Computed values

When a rubidium substitutional on potassium in KCuO [I4/mmm, no. 139] (on 1 of 12 sublattice sites) is calculated with PET-MAD-S 1.6 (machine-learned potential), the substitutional energy is 0.12 eV. We ran HSE06 on BaTa₂Se₆ [C2/m] and found that its computed E_gap is 1.42 eV. When CoCuO₃ [R3̄] is calculated with HSE06, the computed E_gap is 0.00 eV. We ran HISS on the (101̄0) surface plane of BaRhPt₂Ga₄ [R3̄m] (3.7 Å film) and found that its WF is 3.76 eV. We ran BEEF-vdW on TaTiCo3Ru3 [Pm] and found that its computed E_gap is 0.00 eV. When the (001) surface plane of ScFe₄P₂ [P4₂/mnm] (5.3 Å film) is calculated with r2SCAN, the magnetic moment is 1.51 Bohr magnetons per atom. When a neutral sulfur-site vacancy (V(S)) (next to 1 Cd and 5 Pb) in Pb₆CdSnS₈ [P2/m] (32-atom cell, from the pure elements) is calculated with r2SCAN, the ΔE_f is 2.49 eV. We ran HSE06 on LaYBi [P4/nmm] (remark: doubtful: it includes the strain energy of another functional's geometry) and found that its E_form is -0.89 eV atom⁻¹. We ran HSE06 on a gold substitutional on silver (Au(Ag)) (site 3 of 3) in Ag₃P₁₁ [Cm] (1 in 6) and found that its computed width of the largest electronic gap close to E_F is 1.374 eV and its computed HOMO-LUMO energy gap ΔE_HL is 1.374 eV. We ran r2SCAN+rVV10 on a neutral cobalt-site vacancy (V(Co)) in CoPtF₆ [P3̄1c] (48-atom cell) and found that its computed width of the largest electronic gap close to E_F is 1.094 eV and its computed HOMO-LUMO energy gap ΔE_HL is 0.025 eV. We ran PBEsol on a neutral gallium-site vacancy (V(Ga)) (8-fold site) in SrCo₂Ga₅ [Immm] (32-atom cell, from the pure elements) and found that its ΔE_f is 2.17 eV. When a neutral nickel-site vacancy (V(Ni)) in TaNiSi [P6̄2m] (27-atom cell, from the pure elements) is calculated with r2SCAN, the ΔE_f is 2.18 eV. We ran r2SCAN on the (101) surface plane of Ti₄Ru₅Al [P4/mmm] (8.9 Å film) and found that its specific surface energy is 3.10 J/m^2. When Cs2K2ZnSb2 [R-3m] is calculated with SevenNet-0 (machine-learned potential), the E_form is -0.43 eV atom⁻¹. When the (111) surface plane of Rb₂ReBr₆ [Fm3̄m] (12.1 Å film) is calculated with PBEsol (remark: not the ground state), the largest on-site spin moment is 2.031 Bohr magnetons. We ran HSE06 on the (100) surface of CuBiSF2 [Cmcm] (5.8 Å film) and found that its computed direct band gap is 3.410 eV. When Ni3Ag6Sb2 [C2/m] is calculated with BEEF-vdW, the D(E) averaged from about 0.4 eV below to about 0.4 eV above E_F is 0.512 states/eV per atom. When neutral magnesium on the iridium site (Mg(Ir)) in MgTaIr₂ [P4/mmm] (32-atom cell, from the pure elements) is calculated with r2SCAN, the ΔE_f is 1.49 eV. When the (100) surface of Sr5Se4Te [I4/m] (5.0 Å film) is calculated with GAM (remark: doubtful: it includes the strain energy of another functional's geometry), the specific surface energy is 0.43 J/m^2. When MoSi2O6 [C2/c] is calculated with SCAN+rVV10 (remark: doubtful: it includes the strain energy of another functional's geometry), the E_form is -2.67 eV atom⁻¹. We ran optPBE-vdW on the (110) surface plane of Ti₄CuZn [P4/mmm] (4.1 Å film) and found that its D(E) averaged from about 0.2 eV below to about 0.2 eV above E_F is 1.544 states/eV per atom. We ran AM05 on SrIr₂Ge₂ [I4/mmm] and found that its D(E) averaged from about 0.4 eV below to about 0.4 eV above E_F is 0.292 states/eV per atom. When the (100) surface of Sn2HgBi2 [P4/mbm] (12.9 Å film) is calculated with vdW-DF-cx, the WF is 3.81 eV. When a neutral tellurium interstitial (Teᵢ) in Cd₄Hg₂Se₃Te₃ [P3m1] (36-atom cell) is calculated with TASK, the computed width of the largest electronic gap close to E_F is 0.932 eV and the computed HOMO-LUMO energy gap ΔE_HL is 0.932 eV. When the (010) surface of La2PdGe2 [C2/m] (6.6 Å film) is calculated with HSE06, the WF is 3.27 eV. We ran rVV10 on a 2D sheet of ordered InTe₀.₅Se₀.₅ [Cm] (2 layers) (remark: doubtful) and found that its EA is 4.51 eV. We ran MACE-MPA-0 (machine-learned potential) on LiLa2SbO6 [P21/c] and found that its volume per atom is 13.2 Å³/atom. Experiment gives LiLa2SbO6 (P21/c) a volume of 12.81 Å³/atom (diffraction). When the (010) surface of Rb4Au2O [C2/m] (10.8 Å film) is calculated with r2SCAN, the EA is 1.73 eV. We ran OFR2 on the (001) surface of LaCoC [P21/c] (11.1 Å film) and found that its computed E_gap is 0.00 eV. We ran r2SCAN+D3(BJ) on the neutral copper interstitial (Cuᵢ) in HfSn₃O₈ [P2] (24-atom cell, from the pure elements) and found that its ΔE_f is 4.37 eV. When RbCaF3 [P4/mbm] is calculated with SCAN+rVV10, the effective mass of electrons is 0.51 m_0. When a 2D sheet of In₂SiS₂Se [P1̄] (1 layer) is calculated with HISS (remark: doubtful), the directionally averaged hole effective mass (harmonic mean) is 2.414 m_0.